Calculated properties

formula  symmetry  case  theory  remark  result  lab value
Ge1 Mg1 O6 Sn4  -  atomically thin sheet  hybrid DFT (HSE06)  -  calculated E_gap 3.41 eV  -
CsCl-type LaHg  Pm-3m, #221  -  DFT-PBE  -  lattice constant a 3.925 Å  a = 3.845 Å (CsCl type, 298 K)
WIrO4  I41md  -  DFT (r2SCAN)  doubtful  DOS within ~0.4 eV of E_F 0.447 states/eV per atom  -
C5 Hf2 Ta3 (1 1 0) surface  I4/mmm, #139  4.5 Å thick  DFT-PBE  -  mean NN distance 2.194 Å; slab thickness d between the centres of the outermost atoms 2.321 Å; minimum distance between any two atoms 2.150 Å  -
tetratantalum hafnium pentacarbide  C2/m, #12  neutral H interstitial, 30 atoms per supercell  DFT-PBE  -  DOS within ~0.4 eV of E_F 0.274 states/eV per atom  -
Fe3 Ni2  C2/m, #12  -  DFT-PBE  -  ΔH_f -0.01 eV atom⁻¹  -
Ga1 N2 Sc1 (1 0 0) surface  Pmn2₁, #31  10.0 Å thick  DFT-PBEsol  -  surface formation energy 1.42 J m⁻²  -
C3 Ge1 Si7 Sn3  Cm, #8  -  DFT-PBEsol  -  DOS within ~0.4 eV of E_F 0.136 states/eV per atom  -
Ga1 In2 O6 Sc1  R3, #146  -  GW (G0W0 from PBEsol)  -  calculated E_gap 3.78 eV  -
As1 B6 P5  Cm, #8  -  PET-MAD-S 1.6+D3(BJ) (machine-learned potential)  -  bulk modulus K 168 GPa  -
Ir3 Rh1  I4/mmm, #139  neutral Rh on the Ir site (site 1 of 2), 32 atoms per supercell  DFT-PBE  -  DOS within ~0.4 eV of E_F 1.022 states/eV per atom  -
Al1 As1 In1 P1 (11-20) surface  R3m, #160  8.2 Å thick  DFT-PBE  -  electron affinity 3.95 eV  -
cesium silver antimony chloride double perovskite  Fm-3m, #225  -  DFT-PBEsol  -  lattice constant a 10.57 Å  a = 10.664 Å (single crystal, 213 K, single-crystal X-ray diffraction)
C1 N2 Nb6  P-31m, #162  -  PET-OMat-S (machine-learned potential)  -  ΔH_f -0.74 eV atom⁻¹  -
sulvanite-type copper tantalum selenide  -  neutral Ta-site vacancy, 32 atoms per supercell  DFT (r2SCAN)  -  total magnetic moment per cell 0.999 μB; largest local magnetic moment (spin contribution) 0.123 μB  -
Ba1 Ir2 P2 (1 0 1) surface  I4/mmm, #139  7.5 Å thick  DFT-PBEsol  -  DOS within ~0.2 eV of E_F 0.261 states/eV per atom  -
As1 O6 Pb1 Sb1  P312, #149  -  AM05  -  directional harmonic mean hole mass ⟨1/m_h*⟩⁻¹ 0.675 mₑ  -
Bi1 In2 Sb1 Te6  Cm, #8  -  PET-MAD-S 1.6+D3(BJ) (machine-learned potential)  -  ΔH_f -0.32 eV atom⁻¹  -
NaCl-type cesium chloride (0 0 1) surface  -  7.1 Å thick  DFT-PBE  -  electron affinity 1.14 eV  -
Ag1 In1 Sn1  P3m1, #156  -  DFT-PBE  -  ΔH_f 0.05 eV atom⁻¹  -
Nb2 Se3 (0 1 0) surface  P2₁/m, #11  3.4 Å thick  r2SCAN+D3(BJ)-ATM  -  electron affinity 4.67 eV  -
As1 Ga4 Sb3  P-43m, #215  -  DFT-PBE  -  ρ 5.255 g/cc; mean NN distance 2.597 Å; lattice constant a 6.102 Å; average bond length from Sb to its 4 closest atoms 2.674 Å; average bond length from As to its 4 closest atoms 2.550 Å  -
Hf1 S1 Se1  C2/m, #12  atomically thin sheet, 2-layer slab  r2SCAN+D3(BJ)  -  electron affinity 5.11 eV  -
Ga1 In1 P2 (1 0 0) surface  Pmn2₁, #31  4.0 Å thick  PBEsol+D3(BJ)  -  VBM depth below vacuum 5.73 eV  -